r²SCAN predicts that YPtIn (P-62m) has a volume of 22 Å³ per atom.

PBEsol, harmonic gives SrPd3Cu2 (P6/mmm) (at: L) a lowest optical phonon at Γ (negative if imaginary) by PBEsol of 65 cm⁻¹, a highest phonon at Γ without the LO shift by PBEsol of 263 cm⁻¹, a lowest phonon among the waves that double the cell (negative if imaginary) by PBEsol of -37 cm⁻¹, a most imaginary phonon (negative, or 0 if there is none) by PBEsol of -37 cm⁻¹, a top of the phonon spectrum by PBEsol of 285 cm⁻¹ and a lowest phonon at L (negative if imaginary) by PBEsol of -37 cm⁻¹.

r²SCAN gives tungstic oxide (P6mm, no. 183) a net magnetic moment of 0.0 μB per atom.

r²SCAN gives Ni₄PdGaAs (P4/mmm, no. 123) a formation energy of -0.3 eV per atom.

In experiments on NbBe2 (Fd-3m), the superconducting temperature is 2.15 K (cubic). isotropic Eliashberg theory in PBEsol gives C15 NbBe₂ a superconducting temperature by isotropic Eliashberg theory of 0.0 K.

PBEsol gives Ca₂BeGe₂O₇ (P-42₁m, no. 113) a net magnetic moment of 0.0 μB per atom.

Experiment gives UIrGa5 (P4/mmm) a volume of 17.96 Å³/atom (diffraction). r²SCAN predicts that UIrGa₅ (P4/mmm, no. 123) has a volume of 18 Å³ per atom.

r2SCAN+rVV10 predicts that Be(N₃)Cl (P2₁/m, no. 11) has a static dielectric constant of 5.

r2SCAN+rVV10 gives ZnGeI₂F₂ (C2, no. 5) a density of 4.23 g/cm³, an energy above competing phases of 107 meV/atom and a cohesive energy of 3.10 eV/atom.

r2SCAN, of the electrons alone, at long wavelengths predicts that PtP2H2 (Pbca) has a birefringence of 0.251 and a refractive index of 3.092.

PBEsol predicts that thallium antimonide (Fm-3m, no. 225) has a density of 9.35 g/cm³ and a states at Fermi level of 0.63 per eV per atom.

r²SCAN gives Zr6RhTe2 (P-62m) a width of the hyperbolic range of photon energy of 0.06 eV, a chroma C* of 4, a lightness L* of 79, a redness a* of 0.00, a yellowness b* of 4 and a least plasma energy over polarisations of 1.82 eV.

r2SCAN+rVV10 predicts that Hf3Nb2Ge3C (P63/mcm) has a computed band gap of 0.0 eV.

r²SCAN predicts that RhZr₂N₂ (I4/mmm, no. 139) has a computed band gap of 0.0 eV.

DD-r2SCANH with spin-orbit coupling gives strontium orthoborate (R-3c, no. 167) an excess of the least direct gap over the band gap by DD-r2SCANH of 0.03 eV.

r2SCAN+rVV10 gives PdP₄S₅ (Cm, no. 8) a formation energy of -0.2 eV per atom.

r²SCAN gives HfNb₂H₄ (I4₁/a, no. 88) a density of 9.10 g/cm³, an energy above competing phases of 63 meV/atom, a cohesive energy of 4.41 eV/atom and a states at Fermi level of 0.38 per eV per atom.

r²SCAN gives TaNiP2 (P63/mmc) a volume of 14 Å³ per atom.

r2SCAN+D4, averaged at 300 K gives HfSeS2 (Pm) a mean hole mass of 0.82 mₑ.

r²SCAN predicts that NaTl₂ScCl₆ (Fm-3m, no. 225) has a formation energy of -1.9 eV per atom.

r2SCAN+rVV10 gives Zn₃BeTe₄ (I-42m, no. 121) a net magnetic moment of 0.0 μB per atom.

r2SCAN+rVV10 gives Mg₃Ga₄S₉ (P-3m1, no. 164) a mean electron effective mass of 0.25 electron masses.

r2SCAN+rVV10 gives Li2ZnI4 (I-4) a density of 4.14 g/cm³ and a cohesive energy of 2.60 eV/atom.

r²SCAN gives Ge2SiSe4 (Pc) a density of 3.97 g/cm³, an energy above competing phases of 49 meV/atom and a cohesive energy of 3.53 eV/atom.